First-principles data

Task: estimate the PET-MAD-S 1.6 (machine-learned potential) result for Hf₃N₂O₃ (space group #63) (-0.75% [100] uniaxial strain).
Answer: ΔE vs. the undeformed cell 0.596 meV per atom and uniaxial stress (tension positive) -1.741 GPa

Q: What does PET-OMAD-S (machine-learned potential) give for RhPt (space group #166) ([1-100]–[11-20] shear strain: +2.4%) (remark: without LO-TO splitting)?
A: The highest Γ-point phonon frequency is 225 cm⁻¹.

Q: What does DFT (PBE) give for FeSi₂ (space group #69) (keeping the FeGe₂ lattice)?
A: The magnetic moment per atom is 0.00 μ_B/atom.

Task: estimate the PBE+D3(BJ) result for ordered InSe₀.₅S₀.₅ (space group #160).
Answer: harmonic average of the effective mass of holes over crystal directions 0.209 mₑ

Task: estimate the DFT (PBEsol) result for ordered W₀.₁₂₅Mo₀.₈₇₅ (space group #10).
Answer: volume 15.4 Å^3/atom

Q: What does DFT (PBEsol) give for Ce₂BiO₂ (space group #139)?
A: The lattice parameter a is 3.974 Å, the unit cell dimension c is 12.77 Å, the ρ_calc is 8.584 g/cm³ and the ⟨dNN⟩ is 2.542 Å.
In the lab, Ce2BiO2 (I4/mmm) shows a = 4.037, c = 13.746 Å (ThCr2Si2-type, powder, diffraction).

Q: What does PET-OMat-S+D3(BJ) (machine-learned potential) give for ordered MoS₁.₅Se₀.₅ (space group #11) (biaxially strained by +2.4% in the (001) plane)?
A: The volume is 18.7 Å^3/atom.

Q: What does DFT-LDA give for ordered Ga₀.₅Al₀.₅P₀.₅Sb₀.₅ (space group #160)?
A: The volume is 23.9 Å^3/atom.

Task: estimate the DFT (PBE) result for Li₂VSbO₆ (space group #83).
Answer: calculated band-gap energy 0.54 eV

Q: What does PET-OMat-S+D3(BJ) (machine-learned potential) give for BiSbSe₃ (space group #12)?
A: The wavenumber of the lowest-lying optical phonon at the Brillouin zone centre (negative if imaginary) is 45.57 cm⁻¹.

Q: What does DFT (r2SCAN) give for Ca₃BN₂Br₃ (space group #155) (biaxially strained by +3% in the (0001) plane) (remark: doubtful)?
A: The harmonic average of the effective mass of holes over crystal directions is 3.775 mₑ.

Task: estimate the rev-vdW-DF2 result for MoSn₂S₂Se₄ (space group #164).
Answer: ΔHf -0.36 eV per atom

Q: What does DFT (PBEsol) give for TaCrN₂ (space group #123) (biaxially strained by +3% in the (001) plane)?
A: The DOS within ~0.2 eV of EF is 0.461 states/eV per atom, the mean Fermi velocity ⟨vF⟩ is 6.025 10⁵ m/s, the spin polarization ratio near the Fermi energy is 12.34 %, the largest atomic spin magnetic moment is 2.465 μ_B, the ΔE vs. the undeformed cell is 33.60 meV per atom and the direction-averaged in-plane stress σip (positive for tension) is 16.83 GPa.

Task: estimate the DFT (PBEsol) result for ordered IrNiSi₀.₅Ge₁.₅ (space group #6).
Answer: distance from germanium to the closest atom in its first coordination shell 2.362 Å and maximum first-shell bond length around germanium 2.830 Å

Task: estimate the DFT (PBEsol) result for W₃Si (space group #133).
Answer: volume 14.8 Å^3/atom

Q: What does DFT (PBEsol) give for NbWGe2Si2 (space group Cm)?
A: The DOS within ~0.2 eV of EF is 0.271 states/eV per atom.